First-principles data

LiEuPSe4 (space group Ama2) was studied in DFT-PBE, where its formation enthalpy equals -0.90 eV/atom.
In the lab, AlBr3 (P21/c) shows a formation enthalpy of -527.2 kJ/mol (298.15 K, evaluated thermochemical table). Within DFT-r2SCAN, aluminium tribromide (AlBr3) (space group P21/c) is found to have a formation enthalpy of -1.25 eV/atom.
Within vdW-DF2, chalcopyrite manganese germanium diarsenide is found to have a formation enthalpy of -0.04 eV/atom.
In the lab, RbC8 (Fddd) shows a = 4.926, b = 8.532, c = 22.471 Å (X-ray diffraction, on the paper's own axes). rubidium-intercalated graphite (RbC8) was studied in HSEsol, where its cell length a equals 4.933 Å, its lattice constant b equals 8.544 Å and its c equals 22.103 Å.
Measurements on TiMn2 (P63/mmc) find a volume of 13.27 Å³/atom (diffraction). intermetallic TiMn2 (space group P63/mmc) was studied in vdW-DF3-opt2, where its volume per atom equals 12.3 Å³/atom.
Experimentally, PrNi (Cmcm) has a = 3.831, b = 10.543, c = 4.369 Å (diffraction, on the paper's own axes). CrB-type PrNi was studied in BLYP, where its cell length a equals 3.946 Å, its lattice constant b equals 10.899 Å and its c equals 4.425 Å.
Within HSE06+D3, D022 VAl3 (space group I4/mmm) is found to have a m_spin(V) of 0.00 μ_B.
Measurements on Ag8GeS6 (Pna21) find a band gap of 1.4 eV (single crystal). argyrodite Ag8GeS6 (single point on the r2SCAN geometry) was studied in G₀W₀@r2SCAN, where its theoretical bandgap equals 1.50 eV.
Within vdW-DF3-opt2, 9R-barium ruthenium trioxide is found to have a formation enthalpy of -2.04 eV/atom.
Within optB88-vdW, La3Ni (space group Pnma) is found to have a net magnetization of 0.00 Bohr magnetons per atom.
Measurements on TlCl (Pm-3m) find a = 3.84 Å (CsCl type, 298 K). B2 thallium monochloride was studied in PBE0, where its cell length a equals 3.875 Å.
As measured, Y2O3 (Ia-3) has a = 10.6 Å. Within BEEF-vdW, cubic yttrium sesquioxide (space group Ia-3) is found to have a cell length a of 10.700 Å.
When AlN (P63mc) is measured, the formation enthalpy is -318 kJ/mol (298.15 K). wurtzite aluminium nitride was studied in MS2, where its formation enthalpy equals -1.52 eV/atom.
In experiments on CuRh2S4 (Fd-3m), the volume is 16.76 Å³/atom (diffraction). spinel CuRh2S4 (space group Fd-3m) was studied in revPBE+D3, where its volume per atom equals 16.3 Å³/atom.
Within revPBE+D3, NdVO4 (space group I41/amd) (remark: the highest of several in any direction) is found to have a LO phonon frequency at Γ of 927 cm⁻¹.
Within PBE+U, Ag2WO4 (space group Pnn2) is found to have an ω_max(Γ) with LO-TO splitting of 861 cm⁻¹.
Within optB86b-vdW, NaYTe4O10 (space group P42/nbc) is found to have a formation enthalpy of -1.68 eV/atom.
In the lab, Ca(OH)2 (P-3m1) shows a bulk modulus of 33 GPa. Ca(OH)2 (space group P-3m1) was studied in r2SCAN, Reuss's bound, as under hydrostatic pressure, where its K0 equals 34 GPa.
As measured, Ba2YCu3O7 (Pmmm) has a formation enthalpy of -2660 kJ/mol, or -2.12 eV/atom (solution calorimetry). orthorhombic yttrium barium cuprate was studied in rev-vdW-DF2, where its formation enthalpy equals -2.01 eV/atom.
As measured, GdScS3 (Pnma) has a band gap of 2.1 eV (optical band gap). GdScS3 (space group Pnma) (on the r2SCAN structure) was studied in PBE0, where its theoretical bandgap equals 3.50 eV.
Cr3Si (space group Pm-3n) was studied in DFT (LDA), where its net magnetization equals 0.00 Bohr magnetons per atom.
AgBiP2S6 (space group P-1) was studied in DFT-r2SCAN, where its formation enthalpy equals -0.34 eV/atom.
Within r2SCANh, CdI2-type nickel ditelluride is found to have a θD of 213 K.
intermetallic Cu2MnIn (space group Fm-3m) was studied in r2SCAN0, where its formation enthalpy equals -0.15 eV/atom.
Within DFT-PBE, barium zinc fluoride (BaZnF4) (space group Cmc21) is found to have an ε∞ of 2.48.
Experimentally, Cs4Ge(P2Se6)2 (Pca21) has a volume of 32.01 Å³/atom (293 K, diffraction). Within DFT-r2SCAN, Cs4Ge(P2Se6)2 (space group Pca21) is found to have a volume per atom of 34.0 Å³/atom.
When GaAs (F-43m) is measured, the zone-centre TO phonon is 268.6 cm⁻¹ (zincblende, Raman). Within DFT-HSE06, zincblende gallium monoarsenide is found to have a Γ-point TO mode frequency of 268 cm⁻¹.
In the lab, Sr2CaWO6 (P21/c) shows an optical gap of 3.6 eV (at room temperature, from the onset of optical absorption). double perovskite Sr2CaWO6 (space group P21/c) (single point on the r2SCAN geometry) was studied in G₀W₀@r2SCAN, where its theoretical bandgap equals 5.25 eV.
Experiment gives Cs2HgSe2 (Pbam) an optical gap of 2.9 eV (powder, diffuse reflectance onset). Within QSGW with the vertex, cesium mercury selenide (Cs2HgSe2) (space group Pbam) (r2SCAN+rVV10 optimized structure) is found to have a theoretical minimum vertical gap between the valence and conduction bands of 4.00 eV.
In the lab, PtAs2 (Pa-3) shows a = 5.97 Å (cP12). pyrite-type platinum diarsenide was studied in SCAN, where its cell length a equals 5.970 Å.
lanthanum nickel dicarbide (LaNiC2) (space group Amm2) was studied in PBE+D3, where its formation enthalpy equals -0.27 eV/atom.
Within r2SCAN+rVV10, t-sodium tetrathiophosphate is found to have a cohesive energy of 3.47 eV/atom.